Simulation summary

[DFT-r2SCAN] tetragonal HfGa2(1 1 4) (I41/amd): work function = 4.29 eV
[DFT-r2SCAN] tetragonal DyMg2In3 (P4/mmm): volume = 23.6 Å³/atom
[DFT-r2SCAN] monoclinic Fe5Sn(1 1 1) (C2/m): surface energy = 2.05 J/m2
[HSE06 with spin-orbit coupling where it matters, over all directions] petedunnite (CaZnSi2O6) (C2/c): mean electron effective mass = 0.42 m_e
[DFT-r2SCAN] orthorhombic CsNbN2 (Pbca): volume = 21.2 Å³/atom
[HSE06+D3] tetragonal AgZnGaSe3 (I-42d): computed least direct gap = 1.66 eV, computed band gap with spin-orbit coupling = 1.58 eV, density = 5.69 g/cm³, energy above competing phases = 14 meV/atom
[RPBE] rhombohedral Pd2Te3(0001) (R-3m): adsorption energy of O by RPBE = 1.97 eV, adsorption energy of CO by RPBE = -0.01 eV, adsorption energy of O less that of CO by RPBE = 1.984 eV
[DFT-r2SCAN] tetragonal Sr5Sn2Bi (I4/mcm): bulk modulus = 30 GPa
[DFT-r2SCAN] NiPdSi2 (P21/m): shear modulus = 73 GPa, Young's modulus = 191 GPa
[DFT-HSE06] CdAl4Sb4S (I-4): complexity factor of the holes in HSE06 = 0.9, hole mass in HSE06, in the lightest direction = 0.64 mₑ, hole mass in HSE06, in the heaviest direction = 1.18 mₑ, least vertical distance from the holes' band to the next, near its edge, in HSE06 = 0.15 eV, assured complexity factor of the holes in HSE06 = 0.9, assured density-of-states mass of the holes in HSE06 = 0.69 mₑ
[DFT-r2SCAN] monoclinic La16TcO16Se3S8 (Cm): bulk modulus = 71 GPa
[DFT-HSE06] ikunolite (Bi4S3) (R-3m): computed band gap = 0.00 eV
[DFT-r2SCAN] MnCo4Ge6 (I-42m) (remark: the magnetic order is undecided): net magnetic moment = 0.45 μB/atom
[BEEF-vdW, on RPBE's structures] monoclinic Pt5Ge2(1 0 0) (C2/c): adsorption energy of CO by BEEF-vdW = -1.00 eV
[DFT-r2SCAN] monoclinic Ag2HgSnTeSe3 (Cm): bulk modulus = 44 GPa
[r²SCAN+rVV10] trigonal Sc6O (P-31m): net magnetic moment = 0.00 μB/atom
[DFT-HSE06] orthorhombic Ti2VO4 (Fdd2): bulk modulus in HSE06 = 180 GPa, shear modulus in HSE06 = 89 GPa, Young's modulus in HSE06 = 229 GPa
[DFT-r2SCAN] Sc6MnRu5 (Immm): largest atomic moment = 3.89 μB, magnetisation = 0.00 T, size of the spin polarisation at Fermi level = 0.00 %, lead of parallel spins over the best other order = -39 meV per magnetic atom
[DFT-r2SCAN] monoclinic AuSi29N40 (Pm): formation energy = -1.13 eV/atom
[DFT-r2SCAN] hexagonal V64AgSi31C32 (P-6m2): formation energy = -0.57 eV/atom
[DFT-r2SCAN] cubic Cu8C (Fm-3m): density = 8.59 g/cm³, cohesive energy = 4.04 eV/atom, states at Fermi level = 0.321 per eV per atom
[DFT-HSE06] La3VO6 (Cmc21): computed least direct gap = 2.59 eV
[r²SCAN+U] α-manganous sulfate: volume = 12.1 Å³/atom; vs observed: volume 12.09 Å³/atom (diffraction)
[DFT-r2SCAN] TlNi3S3 (P63/m), (13-40) surface, no spin: surface energy = 0.18 J/m2
[DFT-r2SCAN] triclinic Sn7Ge16MoO48 (P1) (remark: the magnetic order is undecided): net magnetic moment = 0.03 μB/atom
[DFT-HSE06] triclinic Li10SiP2S12 (P1): net magnetic moment = 0.00 μB/atom
[r²SCAN+rVV10] orthorhombic Zr6ON2 (Pnnm): elongation of the equilibrium shape = 1.11, flatness of the equilibrium shape = 1.03, share of the equilibrium shape on its main form of face = 23 %, mean surface energy of the equilibrium shape = 2.16 J/m², formation energy of a 5 nm particle = -1.327 eV per atom, sphericity of the equilibrium shape = 0.96
[r²SCAN+rVV10] stannite CuZn2GaSe4 (I-42m): bulk modulus = 70 GPa
[r²SCAN+rVV10] tetragonal ZrCuSiAs (P4/nmm): volume = 16.0 Å³/atom
[DFT-r2SCAN] La24In7BO48 (Cm), (111) surface (remark: may be polar): surface energy = 1.03 J/m2
[the study of doping limits (r²SCAN+rVV10, against HSE06's band edges)] rhombohedral Ca2SeS (R-3m): n-type doping limit below the conduction-band bottom = -1.35 eV, p-type doping limit above the valence-band top = -0.53 eV, lower doping limit = -1.35 eV
[DFT-r2SCAN] MgZnSeS (R3m): formation energy = -1.24 eV/atom